Computed values

| Formula | Symmetry | System | observed | Theory | Remark | Result |
|---|---|---|---|---|---|---|
| CsOH | Pnma | - | - | DFT-r2SCAN | - | self-trapping energy of the hole polaron 0.90 eV; self-trapped hole (STH) level above E_v 2.36 eV |
| Si: the Si(001) surface with 3 N and 2 H added, structure c21138 | - | - | - | DFT-r2SCAN | - | net change in energy since the start -3.00 eV |
| alpha-GeTe | R3m | - | - | DFT-HSE06 | - | calculated minimum direct band gap 0.96 eV |
| Ba3PN | Pnma | - | - | r²SCAN+rVV10 | - | calculated minimum direct band gap 0.52 eV |
| NaGdO2 | I41/amd | - | - | DFT-r2SCAN | - | calculated minimum direct band gap 4.43 eV |
| Nb-doped WS2 (10^19 cm⁻³) grown at 900 °C with an anion share of 0.6 | - | - | - | VASP (PBEsol with hybrid band edges) | - | log10 of the hole concentration in cm⁻³ 17.77; acceptor level above the valence band maximum 0.186 eV; supersaturation of the dopant -0.655 eV |
| diamond (C), doped with 10^20 cm⁻³ B, grown at 1700 °C | - | - | - | VASP (PBEsol) | in holes, at the solubility limit | common logarithm of the doping limit per cubic centimetre 20.32 |
| silicon alloyed with 8% germanium and grown at 800 °C with 10^19.5 gallium atoms per cubic centimeter | - | - | - | Our DFT code (r²SCAN) | - | log10 of the hole concentration in cm⁻³ 19.50; acceptor level above the valence band maximum 0.0373 eV; supersaturation of the dopant -0.216 eV |
| LiAlGeSe4 | I222 | - | - | a fit to the RPA's screening (on r²SCAN's bands) | - | range-separation parameter 1.16 Å⁻¹ |
| LaNi2As2 | P4/nmm | (101)-oriented surface, spin polarization neglected | - | DFT-PBE | - | workfunction 3.01 eV |
| LiP | P21/c | - | - | DFT-HSE06 | - | calculated bandgap 1.49 eV |
| GeO2–SnO2 alloy (25% SnO2) doped with Ga to 10^15.8 cm⁻³, grown at 1000 °C, anion share 0.9 and a hydrogen partial pressure of 10^0 bar, with a post-growth anneal at 1000 °C | - | - | - | HSE (33% exact exchange) defect energies in mass-action equations | hydrogen from H2 or its compound with the anion, whichever gives it the lower chemical potential | electronic chemical potential μ_e at T = 300 K 0.614 eV; log10 of the compensating charge concentration in cm⁻³ 12.38; supersaturation of the dopant -1.17 eV |
| RbLiZnO2 | C2/m | - | - | DFT-HSE06 | - | calculated minimum direct band gap 3.87 eV |
| NiTiNbSe6 | R3m | - | - | r²SCAN+rVV10 | - | volume 21.2 A^3/atom |
| Ruddlesden-Popper Ba2ZrO4 | - | - | volume 17.16 Å³/atom (diffraction) | r²SCAN+rVV10 | - | volume 16.8 A^3/atom |
| PbCdCl6 | P312 | - | - | r²SCAN+rVV10 | - | formation energy -1.09 eV/atom |
| GaAs grown in a hydrogen ambient (10^−1 bar, 600 °C, anion share 0.5) with Mg at a doping level of 10^19 cm⁻³ and given a post-growth anneal at 450 °C | - | - | - | Our DFT code (r²SCAN) | - | log10 of the hole concentration in cm⁻³ 19.00; log10 of the compensating charge concentration in cm⁻³ 12.68; log₁₀ of the solute saturation concentration in cm⁻³ 18.87; supersaturation of the dopant 0.0475 eV |
| GaS | R3m | - | - | HSE06+D3 | - | magnetization M 0.00 μB per atom |
| RhInSn | F-43m | - | - | DFT-r2SCAN | - | magnetization M 0.00 μB per atom |
| H2N–Si–CH2–Si–Cl surface dimer | - | - | - | Quantum ESPRESSO (PBE, equivalent core) | - | Si 2p binding energy shift of the right atom 0.85 eV |
| Nb3Os2CuSn3 | Cc | - | - | DFT-HSE06 | - | calculated bandgap 0.91 eV |
| Na3VO4 | P-421c | no spin | Na3VO4 (phase not stated): formation enthalpy -420 kcal/mol (298 K) | DFT-r2SCAN | - | formation energy -2.32 eV/atom |
| Na2SnCl6 | R-3 | - | - | r²SCAN+rVV10 | - | calculated density 2.76 g cm⁻³; E_coh 3.15 eV/atom |
| orthorhombic CsPbCl3 | Pnma | - | density 4.24 g/cm³ (orthorhombic, 298 K) | r²SCAN+rVV10 | - | calculated density 4.29 g cm⁻³; formation energy ΔE_cp relative to the most competing phases 9 meV/atom; E_coh 3.39 eV/atom |